Calculated properties

Ag3PS4 (silver thiophosphate) (space group Pmn21), Sb_{S} (site 2 of 3), substituted fraction x = 1/16 by HSE06 -> calculated widest gap near the Fermi level 1.182 eV, calculated gap between filled and empty levels 0.000 eV; vs experimental value: undoped Ag3PS4 (Pmn21): band gap = 2.43 eV (powder, diffuse reflectance)
Ga2Al4As5Sb (space group Cm), Ge_{As} (site 2 of 5), substituted fraction x = 1/15 by HSE06 (remark: doubtful: the k-mesh, or the interpolation on it, may be too coarse) -> calculated widest gap near the Fermi level 1.358 eV
In2Al5P2As5 (space group Cm) by WC -> calculated widest gap near the Fermi level 0.977 eV, calculated gap between filled and empty levels 0.977 eV
InAl2BP4 (space group Cm) by LDA -> calculated widest gap near the Fermi level 0.491 eV, calculated gap between filled and empty levels 0.491 eV
paratellurite (tellurium dioxide), P_{Te}, substituted fraction x = 1/8 by HSE06 -> calculated widest gap near the Fermi level 2.354 eV, net spin moment of the cell 1 μB, largest spin moment on one atom 0.062 μB; vs experimental value: undoped TeO2 (α, P41212): optical gap = 3.75 eV
ramsdellite-type titanium dioxide, Hf_{Ti}, substituted fraction x = 1/8 by HSE06 -> calculated widest gap near the Fermi level 4.214 eV, calculated gap between filled and empty levels 4.214 eV; vs experimental value: undoped TiO2 (phase not stated): band gap = 3.0 eV (bulk)
Mg2HgZn5S8 (space group P3m1) by PBEsol+U -> calculated widest gap near the Fermi level 1.114 eV, calculated gap between filled and empty levels 1.114 eV
NbBr2I2 (space group Immm), Te_{I} (site 1 of 2), substituted fraction x = 1/16 by HSE06+SOC -> calculated widest gap near the Fermi level 1.264 eV, calculated gap between filled and empty levels 1.264 eV, net spin moment of the cell 0.985 μB, largest spin moment on one atom 0.429 μB, largest orbital moment on one atom, in size 0.006 μB